crystal; space group; system; theory; remark; result; expt.
Au4In2SnSb; Pmm2; -; BLYP; -; density of states within about 0.4 eV of the Fermi energy 0.438 states/eV per atom; -
KAu3Sn3; Pmmn; (100) surface, 4.7 Å film; PBEsol; -; surface energy γ 0.49 J m-2; -
GeSiC; I4_1md; (110) facet, 14.2 Å thick film; PBEsol; doubtful: the gap is so narrow that the bands may be crossed or inverted; calculated E_g^dir 0.132 eV; -
ZnRhF6; R-3; (10-10) facet, 7.2 Å thick film; r2SCAN; -; surface energy γ 0.83 J m-2; -
Ca3In12Sn; P4/mmm; Pb_In defect (site 3 of 5), 1 out of 24; BEEF-vdW; doubtful: it includes the strain energy of another functional's geometry; substitution energy E_sub 0.04 eV; -
La3AgAl3Ge2; P31m; neutral V_Al defect, supercell of 27 atoms; HSE03; -; density of states within about 0.4 eV of the Fermi energy 0.396 states/eV per atom; -
chalcopyrite AgAlS2; I-42d; -; HSE06; -; calculated energy band gap 3.20 eV; band gap 3.13 eV (single crystal, room-temperature gap)
NiSi2; Fm-3m; Mg substituting for Si, 1 in 32; r2SCAN+SOC; doubtful; substitution energy E_sub -0.47 eV; -
CaTiPbO5; P-1; -; PBEsol; -; average volume per atom 12.8 Å^3/atom; -
Ti4NiPt3Ge4; P-43m; -; HSE06; -; Θ_D (elastic) 373.3 K; -
orthorhombic Ca3Mn2O7; Cmc2_1; -; r2SCAN0; not the ground state; "calculated largest E_g near the Fermi energy 2.837 eV; calculated E_LUMO − E_HOMO 2.837 eV; highest spin magnetic moment among all atomic sites 2.708 μ_B"; band gap 1.29 eV (polycrystal, 295 K, diffuse reflectance)
Cd5S2Te3; Imm2; -; r2SCAN+SOC; -; "calculated largest E_g near the Fermi energy 0.676 eV; calculated E_LUMO − E_HOMO 0.676 eV"; -